Computed values

According to r2SCAN meta-GGA, tetragonal Ba$_{2}$CuIrO$_{6}$ (I4/mmm) has an average volume per atom of 13 Å³ per atom.
According to r2SCAN+rVV10, Tl3IBrF (P21/m) has an average volume per atom of 31 Å³ per atom.
At the r2SCAN meta-GGA level, tetragonal Co$_{2}$In$_{5}$Zn (P4$_{2}$/m) shows an average volume per atom of 20 Å³ per atom.
At the r2SCAN meta-GGA level, Ba5As (C2/m) shows an average volume per atom of 55 Å³ per atom.
According to r2SCAN meta-GGA, orthorhombic CuNi$_{3}$Zr$_{4}$ (Pmm2) has an average volume per atom of 17 Å³ per atom.
According to r2SCAN meta-GGA, tetragonal CoFe$_{2}$Pt (I4/mmm) has an average volume per atom of 13 Å³ per atom.
At the r2SCAN meta-GGA level, cubic Al$_{2}$Ta$_{3}$ (P4$_{1}$32) shows an average volume per atom of 17 Å³ per atom.
According to r2SCAN meta-GGA, tetragonal BiCr$_{2}$NaO$_{8}$ (I$\bar{4}$m2) has an average volume per atom of 14 Å³ per atom.
At the r2SCAN meta-GGA level, CaPd6Bi (P4/mmm) shows an average volume per atom of 17 Å³ per atom.
According to r2SCAN+rVV10, C12H17OP (P21) has an average volume per atom of 9 Å³ per atom.
At the r2SCAN meta-GGA level, tetragonal Fe$_{4}$IrRh$_{15}$ (P4/mmm) shows an average volume per atom of 14 Å³ per atom.
According to r2SCAN meta-GGA, tetragonal Al$_{2}$Cu$_{2}$La (I4/mmm) has an average volume per atom of 19 Å³ per atom.
According to r2SCAN meta-GGA, LaPrZr2O7 (Imma) has an average volume per atom of 14 Å³ per atom.
At the r2SCAN meta-GGA level, tetragonal Ga$_{5}$MgSc$_{4}$ (P4/mmm) shows an average volume per atom of 19 Å³ per atom.
According to r2SCAN+U, cubic Cl$_{6}$Fr$_{2}$Np (Fm$\bar{3}$m) has an average volume per atom of 35 Å³ per atom.
According to r2SCAN+rVV10, orthorhombic indium monobismuthide (Immm) has an average volume per atom of 29 Å³ per atom. Experimentally, InBi (P4/nmm) has a volume of 29.88 Å³/atom (diffraction).
At the r2SCAN meta-GGA level, trigonal Ni$_{6}$Sc$_{2}$Si (P$\bar{3}$m1) shows an average volume per atom of 13 Å³ per atom.
According to r2SCAN meta-GGA, Sc2PtCu (Fm-3m) has an average volume per atom of 17 Å³ per atom.
According to r2SCAN meta-GGA, tetragonal Pt$_{7}$V (I4/mmm) has an average volume per atom of 15 Å³ per atom.
At the r2SCAN+rVV10 level, monoclinic C$_{7}$H$_{4}$INO$_{4}$ (P2$_{1}$/c) shows an average volume per atom of 12 Å³ per atom.
At the r2SCAN meta-GGA level, tetragonal AsCuO$_{4}$ (I4$_{1}$md) shows an average volume per atom of 9 Å³ per atom.
According to r2SCAN+rVV10, monoclinic C$_{4}$H$_{4}$CdN$_{4}$O$_{6}$ (P2$_{1}$/c) has an average volume per atom of 11 Å³ per atom. Experimentally, C4H4CdN4O6 (P21/c) has a volume of 11.09 Å³/atom (150 K, diffraction).
According to r2SCAN meta-GGA, monoclinic EuNaO$_{7}$P$_{2}$ (P2$_{1}$/c) has an average volume per atom of 13 Å³ per atom.
According to r2SCAN meta-GGA, SrAu5In (I-4m2) has an average volume per atom of 21 Å³ per atom.
At the r2SCAN meta-GGA level, orthorhombic Co$_{7}$Ge (Pmm2) shows an average volume per atom of 11 Å³ per atom.
According to r2SCAN+U, LaMgNiFeO6 (Pc) has an average volume per atom of 11 Å³ per atom.
At the r2SCAN meta-GGA level, tetragonal BiGePd$_{5}$ (P4/mmm) shows an average volume per atom of 17 Å³ per atom.
According to r2SCAN+rVV10, orthorhombic SSe$_{3}$SnZr (Pmn2$_{1}$) has an average volume per atom of 26 Å³ per atom.
According to r2SCAN meta-GGA, tetragonal In$_{5}$NiRh$_{4}$ (P4/mmm) has an average volume per atom of 16 Å³ per atom.
According to r2SCAN meta-GGA, Zr4TiZn5 (P4/mmm) has an average volume per atom of 18 Å³ per atom.
According to r2SCAN meta-GGA, monoclinic dysprosium orthotantalate (P2/c) has an average volume per atom of 12 Å³ per atom. As measured, it has a volume of 12.36 Å³/atom (diffraction).
At the r2SCAN+rVV10 level, triclinic C$_{14}$H$_{14}$N$_{2}$O$_{2}$S$_{2}$ (P$\bar{1}$) shows an average volume per atom of 10 Å³ per atom.